Computed values

Crystal & Space group & System & Theory & Result & measured \\
\hline
TiCuAl2 & No. 123 & constrained to the ScCuAl2 lattice & LDA+SOC & near-Fermi-level density of states (DOS, window half-width ≈ 0.2 eV) 0.540 states/eV per atom & - \\
La2Ag4ZnIn3 & No. 38 & applied [100]–[010] shear of +6.75% & LDA & near-Fermi-level density of states (DOS, window half-width ≈ 0.2 eV) 0.679 states/eV per atom & - \\
TiRh2Ge2 & No. 139 & (001) biaxial strain, ε = +1% & GGA-PBEsol & near-Fermi-level density of states (DOS, window half-width ≈ 0.2 eV) 0.597 states/eV per atom; strain-induced change in total energy 2.554 meV per atom; avg. in-plane stress (+ = tension) 2.504 GPa & - \\
TiMo5 & No. 12 & - & HISS & near-Fermi-level density of states (DOS, window half-width ≈ 0.2 eV) 0.412 states/eV per atom & - \\
MgTiRu2 & No. 123 & constrained to the MgVRu2 lattice & optB88-vdW & near-Fermi-level density of states (DOS, window half-width ≈ 0.2 eV) 0.906 states/eV per atom; average Fermi velocity 4.051 10⁵ m/s & - \\
LaMnSi & No. 129 & - & LDA & near-Fermi-level density of states (DOS, window half-width ≈ 0.2 eV) 0.752 states/eV per atom; spin polarization ratio near the Fermi energy -43.15 %; maximum atom-resolved spin moment 1.860 μ_B & ordered moment = 3.27 μB (for Mn, at 1.4 K, by neutron diffraction, on a polycrystal) \\
Sr3ZnGa3Si2 & No. 189 & - & rev-vdW-DF2 & near-Fermi-level density of states (DOS, window half-width ≈ 0.2 eV) 0.335 states/eV per atom & - \\
NbWCuAl3 & No. 160 & - & r²SCAN & near-Fermi-level density of states (DOS, window half-width ≈ 0.2 eV) 0.279 states/eV per atom & - \\